DFT results

Compound & Space group & Case & Functional & Remark & Result & experiment \\
\hline
orthorhombic NbWC2 & Pmm2, #25 & 3 + 3 superlattice & DFT (r2SCAN) & - & avg. distance from Nb to its 6 NNs 2.262 Å & - \\
orthorhombic silver(II) fluoride & Immm, #71 & - & r2SCAN+D3(BJ) & - & crystal density 5.876 g/cm^3; unit-cell edge length a 3.412 Å; avg. distance from Ag to its 4 NNs 2.119 Å & AgF2 (orthorhombic, Pbca): density 5.942 g/cm³ \\
orthorhombic ScNiAl2 & Cmcm, #63 & - & MS0 & - & DOS within ~0.4 eV of EF 0.416 states/eV per atom & - \\
tetragonal Pt2AgGa & P4/mmm, #123 & - & MACE-MPA-0 (machine-learned potential) & - & G_VRH 43.93 GPa; polycrystalline Young's modulus (Hill) 120.2 GPa; stiffness matrix element C11 215.9 GPa; stiffness matrix element C12 101.4 GPa; stiffness matrix element C13 133.7 GPa; stiffness matrix element C33 199.3 GPa & - \\
BaSrNi6 & R-3m & 1 + 1 superlattice & PET-OMat-S (machine-learned potential) & - & G_VRH 31.13 GPa; polycrystalline Young's modulus (Hill) 81.29 GPa; stiffness matrix element C11 175.8 GPa; stiffness matrix element C12 58.53 GPa; stiffness matrix element C13 21.04 GPa; stiffness matrix element C33 106.3 GPa & - \\
cubic RbBaP & F-43m, #216 & - & DFT (r2SCAN) & - & computed band-gap energy 1.30 eV & - \\
rhombohedral AlGaB2N3Sb & R3m, #160 & 2 + 2 superlattice & rev-vdW-DF2 & - & mean atomic volume 11.5 Å3/atom & - \\
BaSrCaSnO & Pmm2 & 2 + 2 superlattice & DFT (r2SCAN) & - & heat of formation -1.65 eV/atom & - \\
SrAuAs & P63/mmc & - & optPBE-vdW & - & reflectivity R(λ = 589 nm) 51.23 %; refractive index n (λ = 589 nm) 4.222; k at 589 nm 2.713; refractive index n (λ = 193 nm) 1.557; k at 193 nm 1.669 & - \\
trigonal Cd2SeS & P3m1, #156 & 2 + 2 superlattice & DFT (PBEsol) & - & mean atomic volume 26.5 Å3/atom & - \\
AlB2-type TaB2 & P6/mmm & - & hybrid DFT (HSE06) & - & computed band-gap energy 0.00 eV & band gap 0 eV (metallic, no gap) \\
tetragonal HfW2N & P4/nmm, #129 & - & DFT (PBEsol) & - & DOS within ~0.4 eV of EF 0.509 states/eV per atom & - \\
orthorhombic YLuGe2 & Pbcm, #57 & 2 + 2 superlattice & DFT (PBEsol) & - & elastic Debye temperature θD 327.1 K & - \\
hexagonal WNbS4 & P-6m2, #187 & - & DFT (PBEsol) & - & DOS within ~0.4 eV of EF 0.378 states/eV per atom & - \\
Ba2Ag4Zn2SiGe & Pmm2 & 1 + 1 superlattice & DFT (PBEsol) & - & heat of formation -0.21 eV/atom & - \\
Rh5Sn & Cmmm & - & PET-OMat-S (machine-learned potential) & - & G_VRH 93.81 GPa; polycrystalline Young's modulus (Hill) 245.6 GPa; ν (Hill average) 0.309; polycrystalline longitudinal sound velocity 5.392 km s⁻¹; transverse wave speed cT in a polycrystalline solid 2.836 km s⁻¹; elastic Debye temperature θD 382.6 K & - \\
trigonal sodium titanium disulfide & P-3m1, #164 & - & mBEEF & - & DOS within ~0.4 eV of EF 0.576 states/eV per atom & - \\
tetragonal SrRhO & P4_2/mmc, #131 & - & optB88-vdW & - & computed band-gap energy 0.00 eV & - \\
monoclinic Na4SiGeO6 & Cm, #8 & 2 + 2 superlattice & DFT (r2SCAN) & - & heat of formation -2.29 eV/atom & - \\
monoclinic AgAl2S3Br & Cm, #8 & - & PET-OMAD-S (machine-learned potential) & - & incompressibility 34 GPa & - \\
tetragonal TaNbFe4Pt2 & P4/mmm, #123 & 1 + 1 superlattice & vdW-DF & - & net magnetic moment μ 0.69 Bohr magnetons per atom & - \\
monoclinic MgPb2SnSe2S2 & Cm, #8 & 1 + 1 superlattice & hybrid DFT (HSE06) & - & crystal density 6.409 g/cm^3; mean nearest-neighbour (NN) spacing 2.785 Å; unit-cell edge length a 13.79 Å; b 4.122 Å; cell parameter along the c axis 7.229 Å; conventional unit-cell parameter β 100.5 degrees & - \\
monoclinic ZrSnS2Se2 & Cc, #9 & - & rSCAN & doubtful: it includes the strain energy of another functional's geometry & heat of formation -1.01 eV/atom & - \\
hexagonal Ti2MgZnGa2 & P-6m2, #187 & 1 + 1 superlattice & r2SCAN+D3(BJ)-ATM & - & mean atomic volume 15.8 Å3/atom & - \\
tetragonal Be8CoIrAl2 & P-4m2, #115 & 2 + 2 superlattice & PBEsol+DMFT & - & largest paramagnetic-state d-shell local moment at long times 0.000 μB; maximum instantaneous local moment of a d shell 1.298 μB & - \\
cubic LaOH & F-43m, #216 & - & DFT (r2SCAN) & - & heat of formation -2.45 eV/atom & - \\
D03-ordered triiron aluminide & - & - & DFT (r2SCAN) & doubtful: it includes the strain energy of another functional's geometry & heat of formation -0.13 eV/atom & formation enthalpy -78 kJ/mol, or -0.202 eV/atom (assessed experimental data) \\
cubic Ni6SiGe & Fm-3m, #225 & 1 + 1 superlattice & SCAN+rVV10 & - & DOS within ~0.4 eV of EF 0.618 states/eV per atom & - \\
Hf2Ru2SiGe & P-6m2 & 1 + 1 superlattice & optB88-vdW & - & DOS within ~0.4 eV of EF 0.689 states/eV per atom & - \\
tetragonal BaSrCd2Sb4 & P4mm, #99 & 3 + 3 superlattice & DFT (PBEsol) & - & mean atomic volume 29.5 Å3/atom & - \\
monoclinic La2SeSF2 & P2_1/m, #11 & 2 + 2 superlattice & hybrid DFT (HSE06) & - & heat of formation -3.29 eV/atom & - \\
orthorhombic Ce2IrPtSi2 & Imm2, #44 & 1 + 1 superlattice & PET-OMat-S (machine-learned potential) & - & elastic Debye temperature θD 195.1 K & - \\